DFT results

crystal & symmetry & system & method & remark & CBM depth below vacuum [eV] & expt. \\
\hline
Cs2TiBrICl4 & I4mm & (100) facet, film 3.7 angstroms in thickness & r2SCAN meta-GGA & - & 4.50 & - \\
alpha-AlH3 & - & (11-20) facet, film 4.5 angstroms in thickness & revPBE+D3(BJ) & - & 3.41 & - \\
orthorhombic PbF2 & - & (001) facet, film 15.3 angstroms in thickness & DFT-LDA & - & 2.23 & - \\
Al2GeSiO7 & Cm & (010) facet, film 7.8 angstroms in thickness & DFT-LDA & - & 4.79 & - \\
BAl2P2As & Imm2 & (100) facet, film 9.2 angstroms in thickness & PBE0@PBE & - & 3.97 & - \\
GaAl2P3 & P3m1 & (11-20) facet, film 3.9 angstroms in thickness & GGA-PBEsol & - & 3.85 & - \\
MgSn2GeO4 & Pm & sheet, 2 layers & PBEsol0 & doubtful & 2.11 & - \\
CdHfO3 & R3c & (11-20) surface, 11.0 Å film & GGA-PBEsol & - & 4.11 & - \\
Ca2Bi & I4/mmm & (001) facet, film 8.5 angstroms in thickness & GGA-PBE & - & 2.91 & - \\
ScNbO4 & I41/a & (001) facet, film 10.6 angstroms in thickness & GGA-PBEsol & - & 4.39 & - \\
Sn3Se2Te & P-3m1 & (11-20) facet, film 4.4 angstroms in thickness & revTPSS & - & 3.59 & - \\
AgCl & - & (001) film, about 11 Å thick, with Na for the outermost Ag & HSE06 hybrid DFT & - & 2.38 & - \\
BiSb3Se6 & - & 2D sheet & HSE06 hybrid DFT & - & 4.84 & - \\
orthorhombic BaH2 & - & (010) facet, film 4.1 angstroms in thickness & PBE0 & - & 0.93 & - \\
ordered In0.4Ga0.4Al0.2Sb & R3m & (11-20) facet, film 6.8 angstroms in thickness & GGA-PBE & - & 4.45 & - \\
anatase-type SnO2 & - & (001) facet, film 20.8 angstroms in thickness & HSE06 hybrid DFT & doubtful: the step to a band edge, which was taken from another method's bands, may not hold here & 6.22 & SnO2 (P42/mnm): electron affinity 4.8 eV \\
Hf3Se4STe & - & sheet & GGA-PBE & - & 4.87 & - \\
ZB InP & - & (110) facet, film 12.6 angstroms in thickness & PBEsol+D3 & - & 4.07 & electron affinity 4.4 eV ((110) face, derived from the photoelectric threshold) \\
HfS2 & P63/mmc & sheet, 1 layer & r2SCAN meta-GGA & - & 5.83 & - \\
BiSbSe3 & R3m & 2D sheet, 3-layer & GGA-PBE & doubtful & 5.09 & - \\
InGaAlP3 & Imm2 & (010) facet, film 5.9 angstroms in thickness & PBE+D3(BJ) & - & 4.92 & - \\
ZrGeO4 & I41/a & (001) surface, 5.3 Å film & GGA-PBEsol & - & 3.82 & - \\
Bi2O2Se & I4/mmm & (101) facet, film 3.7 angstroms in thickness & GGA-PBE & - & 3.31 & - \\
zinc-blende GaP & F-43m & (110) facet, film 11.5 angstroms in thickness & PBEsol+D3 & - & 4.32 & electron affinity 3.45 eV (single crystal, (110) face, cleaved surface, approximate preliminary value, photoemission) \\